DFT results

- B1 VC: MS2 cell volume per atom 8.9 Å3/atom [experiment: volume 9.14 Å³/atom (diffraction)]
- SiGe [Imm2, no. 44]: SevenNet-0 (machine-learned potential) cell volume per atom 21.8 Å3/atom
- GaSbP6 [R3m, no. 160], (0001) biaxial strain, ε = +1%: GGA-PBEsol cell volume per atom 18.9 Å3/atom
- Ti2Si3C5 [P3m1, no. 156]: GGA-PBE cell volume per atom 11.6 Å3/atom
- AlB2-type MgB2 [P6/mmm]: GGA-PBEsol cell volume per atom 9.5 Å3/atom [experiment: volume 9.68 Å³/atom (diffraction)]
- NbYCd2O6 [Fm-3m, no. 225]: LDA cell volume per atom 13.6 Å3/atom
- Zn3CdO4 [P4mm, no. 99]: PBE+D3(BJ) cell volume per atom 12.2 Å3/atom
- VTaLi2O6 [R-3, no. 148]: GGA-PBEsol cell volume per atom 9.8 Å3/atom
- AlScLa2O6 [P2_1/c, no. 14]: MACE-MPA-0 (machine-learned potential) cell volume per atom 12.3 Å3/atom
- A-type Y2O3 [P-3m1], +3% biaxial strain in the (11-20) plane: GGA-PBE cell volume per atom 14.1 Å3/atom [experiment: unstrained Y2O3 (Ia-3): volume 14.90 Å³/atom (295 K, diffraction)]
- Nb2TiHfN4 [P2/m, no. 10], (001) biaxial strain, ε = -1.5%: r²SCAN cell volume per atom 10.5 Å3/atom
- NbTaAl2O8 [Cm, no. 8], (001) biaxial strain, ε = +0.75%: GGA-PBE cell volume per atom 12.2 Å3/atom
- Ga5P2As2Sb [Imm2, no. 44]: GFN1-xTB (tight binding) cell volume per atom 24.3 Å3/atom
- rock salt YAs: MS2 cell volume per atom 24.4 Å3/atom [experiment: volume 24.21 Å³/atom (diffraction)]
- HfZrSi2O8 [I-4m2], at 12 GPa: MACE-MPA-0 (machine-learned potential) cell volume per atom 10.6 Å3/atom
- Ga3AlN4 [Cm, no. 8], ordered, space group Cm, 42% unlike pairs: PET-OMAD-S (machine-learned potential) cell volume per atom 11.2 Å3/atom
- Zn7MgS6Se2 [P3m1, no. 156]: r²SCAN cell volume per atom 20.7 Å3/atom
- Zn3MgO4 [Cc, no. 9]: GGA-PBEsol cell volume per atom 11.9 Å3/atom
- VTiF6Cl2 [Fm-3m, no. 225]: PET-OMat-S (machine-learned potential) cell volume per atom 13.4 Å3/atom
- Zn2PdPt [Pmmm, no. 47], (001) biaxial strain, ε = +2%: PET-OMAD-S (machine-learned potential) cell volume per atom 14.2 Å3/atom
- WSnO5 [Pmm2, no. 25], under 8 GPa pressure: r²SCAN cell volume per atom 13.5 Å3/atom
- Co5Ru [Amm2, no. 38], (100) biaxial strain, ε = +3%: GGA-PBEsol cell volume per atom 11.3 Å3/atom
- WZrN2 [R-3m, no. 166]: optB88-vdW cell volume per atom 11.0 Å3/atom
- NiTe [Cmcm, no. 63]: SevenNet-l3i5 (machine-learned potential) cell volume per atom 18.5 Å3/atom [experiment: NiTe (P63/mmc): volume 18.15 Å³/atom (diffraction)]
- PtSeTe [P3m1, no. 156]: PW91 cell volume per atom 23.3 Å3/atom
- TaMo2ReS8 [Pmm2], +2% biaxial strain in the (010) plane: PBE+D3(BJ) cell volume per atom 18.1 Å3/atom
- BaSrZr2O6 [P4/mmm], at 1.5 GPa: GGA-PBEsol cell volume per atom 14.2 Å3/atom
- hexagonal close-packed Ru: GGA-PBE cell volume per atom 13.8 Å3/atom [experiment: volume 13.57 Å³/atom (diffraction)]
- Ni3Co3Fe2 [P4mm, no. 99]: GGA-PBEsol cell volume per atom 10.6 Å3/atom
- SiS2 [P6_222, no. 180]: GGA-PBE cell volume per atom 26.9 Å3/atom [experiment: SiS2 (I-42d): volume 21.34 Å³/atom (diffraction)]
- vysotskite (PdS): GGA-PBE cell volume per atom 17.6 Å3/atom [experiment: volume 17.07 Å³/atom (diffraction)]
- HgCd4Mg3Te8 [Pm, no. 6]: LDA cell volume per atom 33.0 Å3/atom